| Formula | Space group | Case | lab value | Method | Result |
|---|---|---|---|---|---|
| orthorhombic Ca6SiGeO2 | Imm2 | at 2 GPa | Ca6SiGeO2 (alloy, Pnma) at ambient pressure: band gap 0.84 eV (diffuse reflectance) | DFT-PBEsol | computed E_gap 0.0 eV |
| tetragonal CaPd2Ag4 | I4/mmm | - | - | DFT-HSE06 | volume 19 A^3/atom |
| zinc silicate-III | - | +3% shear deformation between [001] and [010] | - | rigid-ion Morse (force field) | energy relative to the unstrained structure 1.287 meV per atom; τ 1.133 GPa |
| In2AlGaS4 | Cm | +1% biaxial strain in the (010) plane | - | DFT-PBEsol | lowest zone-centre optic mode frequency (negative when imaginary) 22.64 cm-1; mean clamped-ion dielectric constant 9.124; isotropically averaged refractive index n(λ → ∞) 3.021 |
| hexagonal BaMgSe2 | P63/mmc | - | - | MACE-MPA-0 (machine-learned potential) | bulk modulus 49 GPa |
| rhombohedral BaAgZnIn | R3m | - | - | HSE12s | computed E_gap 0.0 eV |
| tetragonal Zn3Al | I4/mmm | - | - | PET-OMAD-S (machine-learned potential) | volume 15 A^3/atom |
| cubic Sr2Pb | Fm-3m | - | - | RPA@r²SCAN | ΔH_f -0.6 eV per atom |
| monoclinic In2Ga2PSb3 | Cm | at 6 GPa | - | r²SCAN+D3(BJ) | volume 27 A^3/atom |
| Ba3Ca | Cmmm | - | - | PET-OMat-S (machine-learned potential) | ΔH_f 0.0 eV per atom |
| hexagonal BaCdSe2 | P63/mmc | - | - | DFT (LDA) | hole effective mass (harmonic mean over directions) 0.239 m0 |
| tetragonal Cu2InGaS4 | I-4 | +5.4% shear deformation between [001] and [110] | - | LDA (VWN) | computed smallest valence-to-conduction band gap at the same k-point 0.268 eV |